DFT results

Within DFT (PBEsol), Cu2Co in C2/m is found to have a compression modulus of 182 GPa.
In experiments on CuGaS2 (I-42d), the band gap is 2.4 eV (chalcopyrite, 300 K). Within HSEsol, chalcopyrite copper gallium sulfide is found to have a computed E_g of 2.24 eV.
TaNi3 in Pm-3n was studied in DFT (PBEsol), where its lowest zone-center optical phonon frequency (negative if imaginary) equals 76.34 cm^-1.
In experiments on Sn2Ru (I4/mcm), a = 6.389, c = 5.693 Å (diffraction). Sn2Ru in I4/mcm was studied in DFT (r2SCAN), where its a-axis lattice constant equals 6.381 Å, its length of lattice vector c equals 5.767 Å, its density ρ equals 9.575 g/cm³, its mean nearest-neighbour distance equals 2.789 Å, its minimum distance from Sn to its nearest neighbors equals 2.789 Å and its longest Sn bond length in the first coordination shell equals 3.558 Å.
Within DFT (LDA), Ag4La in I4/mmm is found to have a density of states within about 0.2 eV of the Fermi energy of 0.427 states/eV per atom.
Within MS1, Pb2FeMnLa in I-4m2 (remark: not the ground state) is found to have a magnetization M of 1.32 μB/atom.
IrCr2 in Cmcm was studied in HISS, where its computed E_g equals 0.00 eV.
Au2VNb in P4/mmm (biaxially strained by +1.5% in the (110) plane, cell otherwise fixed) was studied in PET-OMat-S (machine-learned potential), where its lowest zone-center optical phonon frequency (negative if imaginary) equals 57.66 cm^-1.
Within PET-OMat-S (machine-learned potential), rock salt magnesium selenide (uniaxially strained by +1.2% along [001]) is found to have an elastic strain energy of 0.937 meV per atom and a uniaxial tensile stress (negative in compression) of 1.155 GPa.
MnLa2O4 in I4/mmm was studied in hybrid DFT (HSE06) (remark: not the ground state; doubtful), where its computed E_g equals 0.36 eV.
Te2O2I7Br in P1 was studied in rVV10 (remark: doubtful), where its m_e* equals 0.51 m_e.
Si3CSn2 in Imm2 was studied in DFT (r2SCAN), where its density of states within about 0.2 eV of the Fermi energy equals 0.117 states/eV per atom.
Within DFT (LDA), ZnCa4 in I4/m is found to have a density of states within about 0.2 eV of the Fermi energy of 1.025 states/eV per atom.
BVO4 in I-4 was studied in HSEsol, where its lowest zone-center optical phonon frequency (negative if imaginary) equals 89.00 cm^-1.
Within PET-MAD-S 1.6 (machine-learned potential), SnZnAuCuSe4 in I-4 (remark: without LO-TO splitting) is found to have a highest Γ-point phonon frequency of 214 cm^-1.
LuS2 in C2/m was studied in DFT (r2SCAN), where its total (electronic + ionic) dielectric constant equals 11.3.
Within PET-OMat-S (machine-learned potential), Ti2ZrW3N6 in P4/mmm is found to have a lowest zone-center optical phonon frequency (negative if imaginary) of -140.9 cm^-1.
wurtsalt ZnZrN2 in P3m1 was studied in DFT (PBEsol), where its V/N equals 12.1 Å³/atom.
Within DFT (PBEsol), WV3Si2C2 in P3m1 (at the lattice parameters of V3WAl2C2) (remark: doubtful) is found to have a phonon-limited resistivity along the c axis at room temperature of 129.9 μΩ cm.
PtTe in R-3m (uniaxially strained by -1.2% along [1-100]) was studied in r²SCAN+D3(BJ), where its density of states within about 0.2 eV of the Fermi energy equals 0.443 states/eV per atom, its average band velocity magnitude at E_F equals 8.266 10⁵ m/s, its elastic strain energy equals 0.875 meV per atom and its uniaxial tensile stress (negative in compression) equals -1.042 GPa.
Within hybrid DFT (HSE06), Cd2Cu4SiGeS8 in Pm is found to have a density ρ of 4.379 g/cm³, a mean nearest-neighbour distance of 2.264 Å, an a-axis lattice constant of 6.296 Å, a unit-cell parameter b of 7.689 Å, a length of lattice vector c of 6.550 Å and a lattice parameter β (conventional cell) of 90.09 °.
Within DFT (PBEsol), CdZnPt4Sc2 in Cmmm (remark: doubtful: it relaxed to a cell whose proportions differ from the given one's by over 8%) is found to have a density of states within about 0.4 eV of the Fermi energy of 0.323 states/eV per atom, a polycrystalline shear modulus in the Voigt-Reuss-Hill approximation of 75.81 GPa, an isotropic Young's modulus in the Voigt–Reuss–Hill (VRH) scheme of 198.5 GPa, a Γ-point frequency of the computational cell's topmost phonon branch of 288.6 cm^-1, an energy relative to the composition-weighted average of ScPt2Zn and ScPt2Cd in their I4/mmm forms of 8.255 meV per atom and a Poisson's ratio (Hill) of 0.309.
Within DFT (r2SCAN), SiGe9 in I-4m2 is found to have a density ρ of 5.027 g/cm³, a mean nearest-neighbour distance of 2.441 Å, an a-axis lattice constant of 3.995 Å, a length of lattice vector c of 28.22 Å and a mean distance between the silicon site and the 4 closest atoms of 2.418 Å.
Au2Tl2I3Br5 in P1 (+3% biaxial strain in the (001) plane) was studied in r²SCAN+rVV10, where its elastic strain energy equals 3.751 meV per atom and its half-trace of the in-plane stress tensor (compression negative) equals 0.525 GPa.